In experiments on MnSb2O4 (P42/mbc), the band gap is 2.65 eV (optical band gap). Calculations on schafarzikite-type MnSb2O4 with r²SCAN yield a calculated band gap E_g of 1.29 eV.
Calculations on rhombohedral NiCoTi2O6 [R3] with r²SCAN+U yield a calculated band gap E_g of 2.65 eV.
Calculations on CuI2Cl [Cm] with HSE yield a calculated band gap E_g of 1.26 eV.
Calculations on Li2Be(NH2)4 [C2] with HSE yield a calculated band gap E_g of 4.47 eV.
Calculations on hexagonal LuNiAs [P63/mmc] with r²SCAN yield a calculated band gap E_g of 0.00 eV.
Calculations on hexagonal Sc2Zr6In [P-6m2] with r²SCAN yield a calculated band gap E_g of 0.00 eV.
Calculations on hexagonal Rb2NaTlTe4 [P-6m2] with HSE yield a calculated band gap E_g of 1.32 eV.
With HSE, we obtain for CuS [P-3m1] a calculated band gap E_g of 0.00 eV.
Calculations on tetragonal ThMgSi [I4/mmm] with r²SCAN yield a calculated band gap E_g of 0.00 eV.
With HSE, we obtain for rhombohedral CaAl2O3(TeO3) [R3] a calculated band gap E_g of 4.37 eV.
Calculations on orthorhombic LaMoN3 [Pna21] with HSE yield a calculated band gap E_g of 1.73 eV.
With HSE, we obtain for trigonal Li2BaS2 [P-3m1] a calculated band gap E_g of 3.70 eV.
Calculations on ErSbTe3 [R3m] with HSE (remark: 4f levels left out) yield a calculated band gap E_g of 1.06 eV.
With r²SCAN, we obtain for NaNO3 [P-1] a calculated band gap E_g of 3.84 eV.
When CaFe2O4 (orthorhombic, Pnma) is measured, the band gap is 1.9 eV. Calculations on orthorhombic CaFe2O4 (calcium ferrite) [Cmc21] with r²SCAN+U yield a calculated band gap E_g of 3.26 eV.
Calculations on hexagonal BaPb2Cl6 [P-6] with G0W0 with spin-orbit coupling yield a calculated band gap E_g of 4.93 eV.